{"compound": "3R-silver indium oxide", "method": "DFT (PBEsol)", "cell parameter a [Å]": 3.283, "lattice constant c [Å]": 18.82, "calculated density [g/cc]": 7.225, "average nearest-neighbor distance [Å]": 2.091, "distance from indium to the closest atom in its first coordination shell [Å]": 2.179, "longest center-to-vertex distance in the In coordination polyhedron [Å]": 2.179, "experimental value": "a = 3.277, c = 18.887 Å (3-layer polytype, powder XRD)"}
{"compound": "monoclinic GeSi2O6", "space_group": "#5", "system": "-1.5% uniaxial strain along [001]", "method": "DFT (PBE)", "cell parameter a [Å]": 8.849, "b [Å]": 5.016, "lattice constant c [Å]": 5.492, "calculated density [g/cc]": 3.063, "average nearest-neighbor distance [Å]": 1.644, "distance from germanium to the closest atom in its first coordination shell [Å]": 1.751}
{"compound": "monoclinic VTaO5", "space_group": "#11", "system": "at 4.5 GPa", "method": "r2SCAN meta-GGA", "cell parameter a [Å]": 3.869, "b [Å]": 3.695, "lattice constant c [Å]": 12.32, "calculated density [g/cc]": 5.880, "average nearest-neighbor distance [Å]": 1.797, "distance from vanadium to the closest atom in its first coordination shell [Å]": 1.600}
{"compound": "SnSi3Ge4", "space_group": "Amm2", "method": "r2SCAN meta-GGA", "cell parameter a [Å]": 4.019, "b [Å]": 8.049, "lattice constant c [Å]": 11.38, "calculated density [g/cc]": 4.452, "average nearest-neighbor distance [Å]": 2.426, "distance from germanium to the closest atom in its first coordination shell [Å]": 2.378}
{"compound": "tetragonal SnTiBa2O6", "space_group": "#123", "system": "-3% biaxial strain in the (110) plane", "method": "DFT (PBE)", "cell parameter a [Å]": 4.097, "lattice constant c [Å]": 7.951, "calculated density [g/cc]": 6.694, "average nearest-neighbor distance [Å]": 2.162, "distance from titanium to the closest atom in its first coordination shell [Å]": 1.916, "longest center-to-vertex distance in the Ti coordination polyhedron [Å]": 2.048}
{"compound": "trigonal Cr3YNaO8", "space_group": "#156", "method": "PBE+U", "cell parameter a [Å]": 5.844, "lattice constant c [Å]": 5.269}
{"compound": "orthorhombic MoCoSi4", "space_group": "#65", "method": "DFT (PBEsol)", "cell parameter a [Å]": 4.443, "b [Å]": 7.622, "lattice constant c [Å]": 4.497, "calculated density [g/cc]": 5.827, "average nearest-neighbor distance [Å]": 2.517}
{"compound": "trigonal PtZrSe4", "space_group": "#164", "method": "PBE+D3(BJ)", "cell parameter a [Å]": 3.729, "lattice constant c [Å]": 11.08, "calculated density [g/cc]": 7.492, "average nearest-neighbor distance [Å]": 2.602}